DFT results

SnSSe [P21/m], +1.6% biaxial strain in the (100) plane by rVV10 → theoretical VBM–CBM gap 0.33 eV; vs experimental value: SnSSe (alloy, P-3m1): band gap 1.59 eV (nanostructure, diffuse reflectance)
strontium digermanide [P-3m1] by WC → theoretical VBM–CBM gap 0.00 eV
lead(II) titanate [P4mm] by GW (G0W0@LDA) → theoretical VBM–CBM gap 3.21 eV
Ga6PAs5 [Cm], -2.25% biaxial strain in the (001) plane, other dimensions held by HSE06@PBE → theoretical VBM–CBM gap 1.44 eV
silver copper selenide [Cmcm], at 20 GPa by HSE06 hybrid DFT → theoretical VBM–CBM gap 0.00 eV
Al3Ta3N8 (aluminum tantalum nitride) [P-6], at 15 GPa by HSE06@PBE → theoretical VBM–CBM gap 2.05 eV
SbBN2 [Pmmn] by r2SCAN meta-GGA → theoretical VBM–CBM gap 0.00 eV
Ba2BiNbO6 [I4/m] by TPSS → theoretical VBM–CBM gap 2.31 eV; vs experimental value: Ba2BiNbO6 (double perovskite, R-3): band gap 2.8 eV (film, 300 K, UV-vis-NIR absorption)
WS2, sheet, +0.5% biaxial strain in its plane by HSE06@PBE → theoretical VBM–CBM gap 2.26 eV
WMoSe2Te2 [P-6m2], -1% uniaxial strain along [11-20] by HSE06@PBE → theoretical VBM–CBM gap 1.10 eV
intermetallic FeCo9 [Amm2], -1% uniaxial strain along [010] by DFT (PBE) → theoretical VBM–CBM gap 0.00 eV
B1 magnesium telluride, -2% uniaxial strain along [111] by HSE06@PBE → theoretical VBM–CBM gap 0.93 eV; vs experimental value: unstrained MgTe (F-43m): band gap 3.5 eV (quoted in the Experimental column of Table 1)
monoclinic Ni4B3, +2% biaxial strain in the (001) plane by DFT (PBEsol) → theoretical VBM–CBM gap 0.00 eV
GaB5N6 [P-62m], on the lattice of InB5N6 by rSCAN → theoretical VBM–CBM gap 4.24 eV
moly disulfide, two-dimensional structure, +3.6% biaxial strain in its plane by non-SCC DFTB+LJ (tight binding) → theoretical VBM–CBM gap 0.54 eV
TiSi [Cmmm], -1% biaxial strain in the (001) plane by DFT-LDA → theoretical VBM–CBM gap 0.00 eV; vs experimental value: unstrained TiSi (Pnma): band gap 0 eV (metallic, no gap)